Computed values

HgAu2S2 [Cmce] by r2SCAN+rVV10 → volume 23.9 Å³ per atom
skutterudite NiSb₃ by DFT (r2SCAN) → volume 24.2 Å³ per atom
hexagonal BCs₃O₃ [#176] by r2SCAN+rVV10 → volume 22.9 Å³ per atom
monoclinic PoSe₂ [#12] by r2SCAN+D4 → volume 29.7 Å³ per atom
V4CoOsBe2 [Pm] by DFT (r2SCAN) → volume 11.6 Å³ per atom
cubic O₄SrY₂ [#227] by r2SCAN+U → volume 16.7 Å³ per atom [experiment: O4SrY2 (Pnma): volume = 14.58 Å³/atom (diffraction)]
trigonal Cl₆Mo₂Se₆W₃ [#157] by r2SCAN+rVV10 → volume 21.6 Å³ per atom
DyPtSb [F-43m] by DFT-PBE → volume 24.1 Å³ per atom
Be2B2O5 [Ccc2] by DFT (r2SCAN) → volume 7.5 Å³ per atom
triclinic Cs₃NiO₆ [#2] by r2SCAN+U → volume 22.7 Å³ per atom
tetragonal ordered Ba₀.₅Sr₀.₅Zr₀.₅Ti₀.₅O₃ [#129] by hybrid DFT (HSE06) → volume 13.2 Å³ per atom
FeIrBr6 [P-31c] by r2SCAN+U+rVV10 → volume 26.6 Å³ per atom